Simulation summary

Q: What does PBE+D3(BJ) give for Sb4Se3Te3 [No. 2]?
A: The cell parameter a is 4.144 Å, the lattice parameter b is 7.133 Å and the unit-cell edge length c is 10.15 Å.

Task: estimate the LDA result for the point defect V_S^0 (site 2 of 3) in HfZrS3Se [No. 156] (24-atom cell, from the pure elements) (remark: doubtful: it includes the strain energy of another functional's geometry).
Answer: formation energy E_f 4.29 eV

Q: What does r²SCAN give for titanium disulphide (TiS2) [No. 164] (remark: doubtful)?
A: The density of states within about 0.2 eV of the Fermi energy is 0.106 states/eV per atom.

Task: estimate the PBEsol result for α-hafnium metal.
Answer: density of states within about 0.2 eV of the Fermi energy 0.814 states/eV per atom and avg. Fermi velocity v_F 3.915 10⁵ m/s

Task: estimate the PBEsol result for the point defect V_O^0 (next to 3 Ga) in AlGaMgO4 [No. 160] (28-atom cell, from the pure elements).
Answer: formation energy E_f 3.51 eV

Task: estimate the PET-OMat-S (machine-learned potential) result for a neutral Zn vacancy in NaZnAs [P4/nmm] (24-atom cell, from the pure elements).
Answer: formation energy E_f 1.24 eV

Q: What does LAK give for the point defect Ag_Bi in Cu3Sn2Bi [No. 164] (1 in 6)?
A: The density of states within about 0.4 eV of the Fermi energy is 0.332 states/eV per atom.

Q: What does r2SCAN+D3(BJ) give for rocksalt sodium hydride?
A: The volume is 13.4 A^3/atom.
Measurements on NaH (Fm-3m) find a volume of 14.53 Å³/atom (diffraction).

Q: What does PET-OMat-S (machine-learned potential) give for Ge3Si3N8 [No. 166]?
A: The K_0 is 251 GPa.

Q: What does PET-MAD-S 1.6 (machine-learned potential) give for In5AlN4AsP [No. 8]?
A: The VRH shear modulus G is 43.61 GPa, the Young's modulus (Voigt–Reuss–Hill average) is 114.9 GPa, the maximum phonon frequency at Γ (simulation cell) is 677.6 cm-1 and the alloy formation enthalpy from the Cm parent compounds In5AlN4P2 and In5AlN4As2 is -3.003 meV/atom.

Q: What does PBEsol give for a 2D slab of Pt3S3TeSe2 (remark: doubtful: it includes the strain energy of another functional's geometry)?
A: The alloy formation energy referenced to the corresponding PtSSe and PtSTe sheets is -2.972 meV/atom.

Task: estimate the r2SCAN+rVV10 result for the (110) surface of Cu4OSe [P-43m] (9.9 Å film).
Answer: CBM depth below vacuum 5.09 eV

Task: estimate the PBEsol result for MnZn [No. 221].
Answer: cell parameter a 2.940 Å, theoretical density 7.858 g/cm³, average distance from each atom to its closest neighbor 2.547 Å and shortest interatomic distance 2.547 Å
In experiments on MnZn (Pm-3m), a = 3.07 Å (diffraction).

Q: What does PBEsol give for the point defect V_Zr^0 in ZrCo2 [No. 227] (24-atom cell, Zr-rich)?
A: The formation energy E_f is 2.05 eV.

Task: estimate the PBE result for caesium hexafluorohafnate (Cs2HfF6) [No. 164].
Answer: volume 20.8 A^3/atom
As measured, it has a volume of 19.65 Å³/atom (diffraction).

Task: estimate the PBEsol result for Y2PCl3 [No. 123].
Answer: cell parameter a 5.471 Å and unit-cell edge length c 5.230 Å

Task: estimate the LDA result for a 2D slab of CdH2O2 [No. 164] (2 layers).
Answer: calculated bandgap energy 1.89 eV
Experiment gives CdH2O2 (P-3m1) a band gap of 4.45 eV (nanostructure, 40 nm, optical absorption).

Task: estimate the MACE-MPA-0 (machine-learned potential) result for In2BAs3 [P3m1].
Answer: volume 24.5 A^3/atom

Q: What does PBEsol give for a (110)-oriented rocksalt indium(II) telluride surface (17.4 Å film)?
A: The work function is 4.34 eV.

Task: estimate the WC result for a neutral Li interstitial in theta-Al2O3 [C2/m] (30-atom cell, Al-rich) (remark: doubtful: it includes the strain energy of another functional's geometry).
Answer: formation energy E_f 2.84 eV

Q: What does HSE06 give for orthorhombic CaCl2 [Pnnm]?
A: The calculated direct band gap is 6.985 eV.
In experiments on CaCl2 (Pnnm), the band gap is 10.5 eV (single crystal, XPS and quantum yield).

Task: estimate the PBEsol result for the point defect Si_Ga (next to 6 Gd and 3 Mg) in MgGdGa [No. 189] (16.7% Si).
Answer: cell parameter a 7.241 Å, unit-cell edge length c 4.387 Å, mean dopant-site bond length (CN = 9) 2.977 Å and volume change per atom -0.951 %

Task: estimate the PBE+D3(BJ) result for a 2D slab of HfTiS2Se2 [No. 6] (1 layer).
Answer: average distance from each atom to its closest neighbor 2.494 Å, thickness t measured between outermost atomic centres 3.198 Å, cell parameter a 3.556 Å and lattice parameter b 6.159 Å

Q: What does PBEsol give for the (100) surface of WMoN2 [Imm2] (8.5 Å film)?
A: The work function is 4.49 eV.

Task: estimate the PBEsol result for AuCd-type MoIr.
Answer: density of states within about 0.2 eV of the Fermi energy 0.678 states/eV per atom and avg. Fermi velocity v_F 5.416 10⁵ m/s

Q: What does PET-MAD-S 1.6 (machine-learned potential) give for Na8Tl2Cl3F5Br2 [No. 6]?
A: The maximum phonon frequency at Γ (simulation cell) is 326.5 cm-1.

Q: What does PBEsol give for a (11-20)-oriented Li2F surface [No. 164] (7.2 Å film)?
A: The work function is 2.01 eV.

Q: What does GFN1-xTB (tight binding) give for In2GaAlP3As [No. 8]?
A: The alloy formation enthalpy from the R3m parent compounds Ga3AlP3As and In3AlP3As is -88.22 meV/atom.

Q: What does PBEsol give for the point defect V_Ge^0 (site 2 of 2) in GeSi2N4 [No. 6] (28-atom cell)?
A: The net magnetic moment of the simulation cell (spin only) is 3.995 Bohr magnetons and the maximum site-projected spin moment is 0.636 Bohr magnetons.

Q: What does TPSS give for the point defect V_N^0 (next to 6 Sc) in ScAlN2 [No. 166] (32-atom cell, from the pure elements) (remark: doubtful: it includes the strain energy of another functional's geometry)?
A: The formation energy E_f is 4.16 eV.

Q: What does WC give for the point defect Zr_Sc (site 1 of 2) in Na2LiSc3S6 [No. 10] (1 in 6)?
A: The calculated electronic gap between occupied and empty levels is 0.000 eV.

Task: estimate the PBEsol result for a (110)-oriented AuAgIn surface [No. 216] (11.3 Å film).
Answer: surface energy σ 0.79 J m-2